mBJ predicts that Co2GaLiS4 [I-42m] has a largest on-site spin moment of 2.566 μB.
HSE06 predicts that AgF6NaTi [P312] has an E_f of -2.92 eV per atom.
Stillinger-Weber (force field) predicts that HgS3Zn2 [I2_12_12_1] (remark: without LO-TO splitting) has a maximum zone-center phonon frequency (no LO-TO splitting) of 507 1/cm.
PBEsol gives Ga2PdRh3 [P-3m1] a bulk modulus B of 220 GPa.
B1WC predicts that bismuth oxyselenide [I4/mmm] (+3% biaxial strain in the (110) plane) has a computed band gap of 1.16 eV.
SG4 predicts that GePtSrZn2 [I4mm] (on the lattice of SrMg2PtGe) has a density of states within about 0.2 eV of the Fermi energy of 0.499 states/eV per atom.
r2SCAN-L gives Ag2GeLaSi [I4mm] a density of states within about 0.2 eV of the Fermi energy of 0.258 states/eV per atom.
HISS gives MnTi2V3 [R-3m] a density of states within about 0.2 eV of the Fermi energy of 0.768 states/eV per atom.
HSE06 predicts that AgGaZr [Amm2] has a density of states within about 0.4 eV of the Fermi energy of 0.485 states/eV per atom.
r2SCAN predicts that AlBTe4Zn [I-4] has an atomic volume of 28.4 Å³/atom.
r2SCAN+rVV10 predicts that CoInMn2 [F-43m] (-1.5% biaxial strain in the (111) plane) (remark: not the ground state) has a magnetic moment of 2.04 Bohr magnetons per atom. As measured, unstrained CoInMn2 (F-43m) has a saturation moment per atom of 0.475 μB (polycrystal, 5 K, SQUID).
HSEsol predicts that Nb4Ta3 [I4/mmm] (-1.5% biaxial strain in the (110) plane) has a density of states within about 0.2 eV of the Fermi energy of 1.114 states/eV per atom, a total energy per atom referenced to zero strain of 4.969 meV/atom and a mean in-plane stress (negative in compression) of -3.386 GPa.
r2SCAN gives K2CdPbO4 [P2/m] a lowest zone-center optical phonon frequency (negative if imaginary) of 84.58 1/cm.
r2SCAN gives NiSi2Ta2 [Immm] a ρ_calc of 11.37 g/cm³, an average nearest-neighbour interatomic distance of 2.407 angstrom, a cell parameter a of 3.619 angstrom, a lattice parameter b of 5.015 angstrom, a lattice parameter c of 7.672 angstrom and a mean distance between the tantalum site and the 15 closest atoms of 2.898 angstrom.
HISS gives AsCSc2 [P6_3/mmc] a computed band gap of 0.00 eV.
r2SCAN gives BrOP [P4/nmm] (remark: doubtful: it includes the strain energy of another functional's geometry) an E_f of -0.45 eV per atom.
MVS gives DyIrSi3 [I4mm] (+2% uniaxial strain along [100]) (remark: doubtful: the cells may be in different spin or electronic states, so their differences needn't come from the stated change) a magnetic moment of 0.95 Bohr magnetons per atom.
PBEsol gives Pd5PtCu2 [I4/mmm] a longitudinal sound velocity vl (polycrystalline) of 4.722 km s⁻¹, a transverse sound velocity vt of the polycrystalline aggregate of 2.165 km s⁻¹ and a Debye temperature from elastic constants of 302.7 K.
r2SCAN gives In3Zr [I4/mmm] (+2.4% biaxial strain in the (001) plane, other dimensions held) a density of states within about 0.2 eV of the Fermi energy of 0.379 states/eV per atom, an average vF of 6.221 10⁵ m/s, a total energy per atom referenced to zero strain of 16.68 meV/atom and a mean in-plane stress (negative in compression) of 4.583 GPa.
WC gives NbNi2 [Immm] a density of states within about 0.2 eV of the Fermi energy of 0.737 states/eV per atom and an average vF of 3.589 10⁵ m/s.
PBEsol gives AlAuSe2 [P4_2/m] (remark: doubtful: two programs disagree under PBEsol) an atomic volume of 27.2 Å³/atom.
r2SCAN+rVV10 predicts that Zn3As2O8 [P-1] has a CBM effective mass of 0.33 m_e.
HSE06 predicts that AlSiSr [P4/nmm] (on the lattice of CaAlSi) has a density of states within about 0.2 eV of the Fermi energy of 0.608 states/eV per atom.
MACE-MPA-0 (machine-learned potential) gives L12 Fe3Pt [Pm-3m] (-2.4% biaxial strain in the (110) plane) a lowest zone-center optical phonon frequency (negative if imaginary) of 131.4 1/cm.